Computed values

BaSr2ZnF8 (P2/m), neutral F vacancy (4-fold site), 36-atom cell
functional: hybrid DFT (HSE06)
calculated largest energy gap near the Fermi level: 4.841 eV
calculated occupied-unoccupied gap: 1.607 eV
total spin moment per cell: 1 Bohr magnetons
max. atomic spin moment m_s: 0.254 Bohr magnetons

Cs2TlRhCl6 (Fm-3m), Te substituting for Cl, 1 in 24
functional: hybrid DFT (HSE06)
calculated largest energy gap near the Fermi level: 1.267 eV
calculated occupied-unoccupied gap: 1.267 eV
total spin moment per cell: 1 Bohr magnetons
max. atomic spin moment m_s: 0.551 Bohr magnetons

orthorhombic As5Ga3In3Sb (Pmm2)
functional: hybrid DFT (HSE06)
calculated largest energy gap near the Fermi level: 0.371 eV
calculated occupied-unoccupied gap: 0.371 eV

rhombohedral Cd6Te7Zn (R3m), neutral O interstitial (O_i), 42 atoms per supercell
functional: r2SCAN+rVV10
calculated largest energy gap near the Fermi level: 1.217 eV
calculated occupied-unoccupied gap: 1.217 eV

NaSe (P63/mmc)
functional: hybrid DFT (HSE06)
calculated largest energy gap near the Fermi level: 1.442 eV
calculated occupied-unoccupied gap: 1.442 eV

MgV4O10 (P-1), Mo substituting for V (4-fold site), 1 in 8
functional: r2SCAN0
remark: doubtful
calculated largest energy gap near the Fermi level: 3.207 eV

MgCd4S3Te2 (I-4m2), neutral Te vacancy, 30-atom cell
functional: hybrid DFT (HSE06)
calculated largest energy gap near the Fermi level: 1.646 eV
calculated occupied-unoccupied gap: 1.646 eV

Mo4S5Se2Te, substitutional Cl on the Se site (Cl_Se) (site 2 of 2) in a sheet, site fraction 1/8
functional: hybrid DFT (HSE06)
calculated largest energy gap near the Fermi level: 1.123 eV
calculated occupied-unoccupied gap: 1.123 eV
total spin moment per cell: 1 Bohr magnetons
max. atomic spin moment m_s: 0.713 Bohr magnetons

monoclinic Cd4Hg3Te7 (C2)
functional: hybrid DFT (HSE06)
calculated largest energy gap near the Fermi level: 0.727 eV
calculated occupied-unoccupied gap: 0.727 eV

wolframite-type NiMoO4 (P2/c), F substituting for O (next to 1 Mo and 2 Ni), 1 in 16
functional: hybrid DFT (HSE06)
remark: not the ground state
calculated largest energy gap near the Fermi level: 1.764 eV
calculated occupied-unoccupied gap: 1.263 eV
total spin moment per cell: 7 Bohr magnetons
max. atomic spin moment m_s: 1.746 Bohr magnetons
measured: undoped NiMoO4 (P2/c): band gap 1.7 eV (polycrystal, 295 K, optical reflectance edge)

Li3H3N2 (Pm), neutral N interstitial, 32-atom cell
functional: TASK
calculated largest energy gap near the Fermi level: 1.472 eV
calculated occupied-unoccupied gap: 1.472 eV

tetragonal BMg3N3 (P4/mmm), substitutional Si on the N site (Si_N) (6-fold site), site fraction 1/24
functional: hybrid DFT (HSE06)
remark: doubtful: the moment doesn't fit the electron count, so bands are partly filled on this k-mesh
calculated largest energy gap near the Fermi level: 0.649 eV
calculated occupied-unoccupied gap: 0.000 eV
total spin moment per cell: 1.252 Bohr magnetons
max. atomic spin moment m_s: 0.249 Bohr magnetons

CdHg3ZnS5 (Cm)
functional: hybrid DFT (HSE06)
calculated largest energy gap near the Fermi level: 0.951 eV
calculated occupied-unoccupied gap: 0.951 eV

monoclinic S3Sn2Tl2 (C2/c), neutral missing S atom (V_S) (2-fold site), 28 atoms per supercell
functional: r2SCAN+SOC
calculated largest energy gap near the Fermi level: 0.397 eV
calculated occupied-unoccupied gap: 0.397 eV

beta-ZnP2 (P21/c), Bi substituting for Zn (site 1 of 2), 1 in 16
functional: hybrid DFT (HSE06)
calculated largest energy gap near the Fermi level: 0.639 eV
calculated occupied-unoccupied gap: 0.000 eV
measured: undoped ZnP2 (beta, monoclinic, P21/c): band gap 1.6 eV (exciton optical spectroscopy)

monoclinic CsH3Li2O3 (P2_1/m), substitutional S on the O site (S_O) (site 2 of 3), site fraction 1/12
functional: hybrid DFT (HSE06)
remark: doubtful: the cell isn't fully relaxed
calculated largest energy gap near the Fermi level: 4.178 eV
calculated occupied-unoccupied gap: 4.178 eV

hexagonal AgCuFe2O4 (P-6m2), substitutional Mn on the Ag site (Mn_Ag), site fraction 1/4
functional: DFT (r2SCAN)
calculated largest energy gap near the Fermi level: 0.354 eV
calculated occupied-unoccupied gap: 0.051 eV

ZnSnO3 (Pnc2), neutral O vacancy (site 2 of 4), 40-atom cell
functional: GW (G₀W₀@PBEsol)
calculated largest energy gap near the Fermi level: 2.435 eV
calculated occupied-unoccupied gap: 2.435 eV
measured: undoped ZnSnO3 (R-3): optical gap 3.7 eV (at an unstated temperature, by optical absorption)

monoclinic Ge5Si (C2)
functional: WC
calculated largest energy gap near the Fermi level: 0.533 eV
calculated occupied-unoccupied gap: 0.533 eV

cubic CaSiO3 perovskite (Pm-3m), Sn substituting for Si, 1 in 8
functional: CAM-B3LYP
calculated largest energy gap near the Fermi level: 8.691 eV
calculated occupied-unoccupied gap: 8.691 eV

orthorhombic AgF8GaNi2 (Cmmm), neutral missing Ni atom (V_Ni), 24 atoms per supercell
functional: DFT (r2SCAN)
calculated largest energy gap near the Fermi level: 1.612 eV
calculated occupied-unoccupied gap: 0.109 eV

monoclinic AlNbO4
functional: PBE0@PBE
calculated largest energy gap near the Fermi level: 6.278 eV
calculated occupied-unoccupied gap: 6.278 eV

triclinic Cd4Hg3Se2Te5 (P1), neutral missing Te atom (V_Te) (site 5 of 5), 28 atoms per supercell
functional: hybrid DFT (HSE06)
calculated largest energy gap near the Fermi level: 1.236 eV
calculated occupied-unoccupied gap: 1.236 eV

WO3 (P-421m), Al substituting for W, 1 in 8
functional: hybrid DFT (HSE06)
remark: doubtful: the cell isn't fully relaxed
calculated largest energy gap near the Fermi level: 1.892 eV
calculated occupied-unoccupied gap: 1.892 eV
total spin moment per cell: 3 Bohr magnetons
max. atomic spin moment m_s: 0.914 Bohr magnetons
measured: WO3 (P21/c): band gap 2.8 eV (n-type)

trigonal Ag2S2Sr (P-3m1), substitutional Na on the Sr site (Na_Sr), site fraction 1/9
functional: DFT (PBEsol)
calculated largest energy gap near the Fermi level: 0.718 eV
calculated occupied-unoccupied gap: 0.000 eV

delafossite AgInO2 (R-3m), substitutional Y on the In site (Y_In), site fraction 1/7
functional: DFT (r2SCAN)
calculated largest energy gap near the Fermi level: 1.038 eV
calculated occupied-unoccupied gap: 1.038 eV
measured: undoped AgInO2 (3-layer polytype, R-3m): band gap 2.1 eV (powder, diffuse reflectance)

tetragonal MoO4Sr
functional: DFT (PBEsol)
calculated largest energy gap near the Fermi level: 3.717 eV
calculated occupied-unoccupied gap: 3.717 eV

triclinic Cr2MnSe4 (P-1), neutral missing Mn atom (V_Mn), 28 atoms per supercell
functional: hybrid DFT (HSE06)
remark: doubtful: the moment doesn't fit the electron count, so bands are partly filled on this k-mesh
calculated largest energy gap near the Fermi level: 0.977 eV
calculated occupied-unoccupied gap: 0.000 eV
total spin moment per cell: 3.5 Bohr magnetons
max. atomic spin moment m_s: 4.363 Bohr magnetons

orthorhombic O2PdRb2 (Cmc2_1), substitutional Ba on the Rb site (Ba_Rb) (4-fold site), site fraction 1/12
functional: GW (G₀W₀@HSE06)
remark: doubtful
calculated largest energy gap near the Fermi level: 2.040 eV
calculated occupied-unoccupied gap: 2.040 eV

I2S2Ti, substitutional Sb on the S site (Sb_S) (site 1 of 2) in a sheet, site fraction 1/12
functional: hybrid DFT (HSE06)
remark: doubtful
calculated largest energy gap near the Fermi level: 0.852 eV

orthorhombic Al7As3P3Sb (Imm2), neutral missing As atom (V_As) (site 3 of 3), 28 atoms per supercell
functional: hybrid DFT (HSE06)
calculated largest energy gap near the Fermi level: 0.451 eV
calculated occupied-unoccupied gap: 0.000 eV

trigonal ordered Hg0.25Zn0.75Se (P3m1), neutral missing Se atom (V_Se) (site 2 of 4), 32 atoms per supercell
functional: hybrid DFT (HSE06)
calculated largest energy gap near the Fermi level: 1.419 eV
calculated occupied-unoccupied gap: 1.419 eV